DFT results

BaSnO$_{2}$ (P4mm), -1.5% biaxial strain in the (001) plane
functional: PET-OMAD-S (machine-learned potential)
volume: 18 Å³ per atom

InTe (P6$_{3}$/mmc)
functional: PBE+D3(BJ)
formation energy: -0.3 eV per atom
experimental value: InTe (I4/mcm): formation enthalpy -71.2 kJ/mol (298.15 K, direct synthesis in a calorimetric bomb)

Fe$_{5}$NiO$_{8}$ (R-3m), +1% biaxial strain in the (0001) plane, other dimensions held
functional: DFT-PBE
remark: not the ground state; doubtful
net magnetic moment: 1.7 μB per atom

Ag$_{5}$NiSn$_{2}$ (Pm)
functional: SevenNet-0 (machine-learned potential)
shear modulus (Hill average): 8.90 GPa
Young's modulus (Hill average): 25.73 GPa
Poisson's ratio (Hill average): 0.445
longitudinal speed of sound in a polycrystal: 3.082 km/s
transverse speed of sound in a polycrystal: 0.971 km/s
elastic Debye temperature: 124.8 K

hexagonal BN, +1.5% uniaxial strain along [0001]
functional: GW (G0W0 from PBE)
calculated smallest direct gap: 5.234 eV
experimental value: BN (hexagonal (h-BN), P63/mmc): smallest direct gap 6.45 eV (film, doped, 300 K, photocurrent excitation spectroscopy)

NaLiCoO2 (P21/c)
functional: PBE+U
net magnetic moment: 0.0 μB per atom

ordered Ta$_{0.5}$Nb$_{0.5}$N (Cm), +2.4% uniaxial strain along [001], other dimensions held
functional: DFT (LDA)
density of states within about 0.4 eV of the Fermi level: 0.135 states/eV per atom
uniaxial stress, positive in tension: 12.67 GPa

NiCO3 (R-3c)
functional: TASK
net magnetic moment: 0.0 μB per atom

TaN (I4$_{1}$md)
functional: PET-OMat-S (machine-learned potential)
formation energy: -1.1 eV per atom
experimental value: TaN (phase not stated): formation enthalpy -252.3 kJ/mol, or -1.307 eV/atom (298 K)

3R-MoSSe (R3m), +2% biaxial strain in the (0001) plane
functional: DFT-PBE
hole mass (harmonic mean over directions): 0.669 m_e

zincblende CdS (F-43m), +2% biaxial strain in the (001) plane
functional: DFT-PBEsol
calculated smallest direct gap: 0.790 eV
experimental value: unstrained CdS (sphalerite, F-43m): band gap 2.42 eV (298 K)

NbNi9Al2 (P4/mmm), +1.5% uniaxial strain along [100], other dimensions held
functional: PET-MAD-S 1.6 (machine-learned potential)
energy relative to the unstrained cell: 2.235 meV/atom
uniaxial stress, positive in tension: 4.157 GPa